{"formula": "Cd₁₄GeSe₁₆", "sg": "I4̄2m", "xc": "r2SCAN+rVV10", "ρ [g/cm^3]": 5.54, "decomposition energy ΔEd (compound minus competing phases) [meV atom⁻¹]": 45, "cohesive energy [eV atom⁻¹]": 2.77}
{"formula": "BaGa₄K₂Si₈Te₂₄", "sg": "P422", "xc": "r2SCAN+rVV10", "bulk modulus B [GPa]": 15}
{"formula": "AlAs₄CdGaSn", "sg": "I4̄", "xc": "HSE06", "calculated lowest direct bandgap [eV]": 0.76, "calculated band-gap energy (incl. SOC) [eV]": 0.65, "ρ [g/cm^3]": 5.12, "decomposition energy ΔEd (compound minus competing phases) [meV atom⁻¹]": 19}
{"formula": "Bi2Ge3O9", "sg": "P63/m", "xc": "r2SCAN+rVV10", "cell volume per atom [Å³/atom]": 14.7, "measured": "volume 14.86 Å³/atom (diffraction)"}
{"formula": "AuBaSb", "sg": "P6₃/mmc", "xc": "r2SCAN", "net magnetization [μB/atom]": 0.00}
{"formula": "Be₅Cu₁₅Mg₁₃", "sg": "Cm", "xc": "r2SCAN", "ΔEf [eV atom⁻¹]": -0.10}
{"formula": "C₂Sb₂Zr₃", "sg": "R3̄m", "case": "(0001)-oriented surface", "xc": "r2SCAN", "remark": "on (0001), next to Sb", "H₂O dissociation barrier starting from the gas-phase molecule at the r2SCAN level [eV]": 2.23, "r²SCAN barrier height ΔE‡ for dissociating adsorbed H₂O [eV]": 2.33, "ETS for H₂O dissociation in r2SCAN [eV]": 2.23, "dissociative chemisorption energy of H₂O with fragments on neighbouring sites at the r²SCAN level [eV]": 2.22}
{"formula": "HfNb₂O₆", "sg": "P4₂/mnm", "xc": "r2SCAN", "ρ [g/cm^3]": 7.01, "decomposition energy ΔEd (compound minus competing phases) [meV atom⁻¹]": 79, "cohesive energy [eV atom⁻¹]": 7.08}
{"formula": "PdSiSe", "sg": "Pca21", "xc": "r2SCANh", "ΔEf [eV atom⁻¹]": -0.50}
{"formula": "BaCa₂Ru₄Si₄", "sg": "I4mm", "xc": "r2SCAN", "bulk modulus B [GPa]": 38}
{"formula": "B₂EuO₆Sn", "sg": "R3̄", "xc": "HSE06", "calculated bandgap energy [eV]": 1.66}
{"formula": "Al₄MnRh₂", "sg": "R3̄m", "xc": "HSE06", "calculated bandgap energy [eV]": 0.00}
{"formula": "FeLi₃O₄", "sg": "P2/c", "xc": "r2SCAN+U", "cell volume per atom [Å³/atom]": 8.2}
{"formula": "GaTi4Ge2AsO16", "sg": "Pmma", "xc": "r2SCAN", "ρ [g/cm^3]": 5.12, "decomposition energy ΔEd (compound minus competing phases) [meV atom⁻¹]": 30, "cohesive energy [eV atom⁻¹]": 5.74}
{"formula": "MnMoO4", "sg": "R-3", "xc": "r2SCAN+U+rVV10", "shear modulus [GPa]": 25, "elastic modulus (E) [GPa]": 64}
{"formula": "MoNbO₄", "sg": "P2₁", "xc": "r2SCAN+rVV10", "net magnetization [μB/atom]": 0.00}
{"formula": "CdZnGe2N4", "sg": "I-4", "xc": "DD-RSH-CAM with spin-orbit coupling", "calculated difference between the lowest direct and fundamental band gaps (E_dir − Eg) in DD-RSH-CAM [eV]": 0.00}
{"formula": "As₂Mo₆NdTe₆", "sg": "R3̄", "xc": "r2SCAN", "shear modulus [GPa]": 35, "elastic modulus (E) [GPa]": 89}
{"formula": "As₂₁Ga₂₁Si₂", "sg": "P1", "xc": "r2SCANh", "net magnetization [μB/atom]": 0.00}
{"formula": "La2MgSnO6", "sg": "P21/c", "xc": "r2SCAN+rVV10", "cell volume per atom [Å³/atom]": 12.8}
{"formula": "AsBiO₅Si", "sg": "Cc", "xc": "r2SCAN", "net magnetization [μB/atom]": 0.00}
{"formula": "Be₃Ca₄F₁₂O₄Se", "sg": "P1", "xc": "HSE06", "calculated lowest direct bandgap [eV]": 7.47}
{"formula": "As₁₂Ga₁₀Mg₃", "sg": "P3m1", "xc": "r2SCAN", "ρ [g/cm^3]": 4.83, "cohesive energy [eV atom⁻¹]": 3.20}
{"formula": "NaNb₄S₄Ta₆", "sg": "P4/mmm", "xc": "r2SCAN", "shear modulus [GPa]": 23, "elastic modulus (E) [GPa]": 63}